Calculated properties

crystal & symmetry & case & observed & method & volume [A^3/atom] \\
\hline
F6 K1 Na1 Si1 & P312, trigonal & - & F6 K1 Na1 Si1 (Pnma): volume 13.94 Å³/atom (diffraction) & HSE06 & 15.5 \\
In3 S2 Se2 & C2/m, monoclinic & -1.5% biaxial strain in the (001) plane & - & r²SCAN+D3(BJ) & 23.0 \\
Mn1 O2 Zn1 & P$\bar{4}$m2, tetragonal & - & - & r²SCAN+rVV10 & 12.4 \\
WC-type MoN & P$\bar{6}$m2, hexagonal & - & MoN (P63mc): volume 10.01 Å³/atom (diffraction) & revTPSS & 10.1 \\
Au5 Cr1 & Pmmm, orthorhombic & - & - & MS0 & 16.5 \\
Cu1 Ge1 Sn1 & F$\bar{4}$3m, cubic & - & - & AM05 & 19.5 \\
W2Nb2Ge3Si5 & P4mm & - & - & vdW-DF3-opt1 & 14.6 \\
ordered Sn$_{0.25}$Ge$_{0.75}$O & P1, triclinic & - & - & rVV10 & 17.5 \\
Au1 Na1 Se2 Sr1 & P2/c, monoclinic & - & - & r2SCAN & 27.5 \\
chalcopyrite ZnGeAs$_2$ & - & - & volume 22.40 Å³/atom (diffraction) & PET-OMat-S (machine-learned potential) & 23.5 \\
ordered Cd$_{0.25}$Hg$_{0.75}$Te & I$\bar{4}$2m, tetragonal & at 3 GPa & - & LAK & 35.2 \\
Ba1 Pt2 Y1 & P4/mmm, tetragonal & - & - & r2SCAN & 24.4 \\
Ag1 Ba2 N1 & R3m, rhombohedral & - & - & WC & 27.7 \\
MgHgSn2As3P & P1 & - & - & PBEsol0+SOC & 26.3 \\
Hf3ZnCd2Ga6 & C2/m & - & - & PET-OMat-S (machine-learned potential) & 17.9 \\
TaTi3C2 & Pm & - & - & r2SCAN & 13.3 \\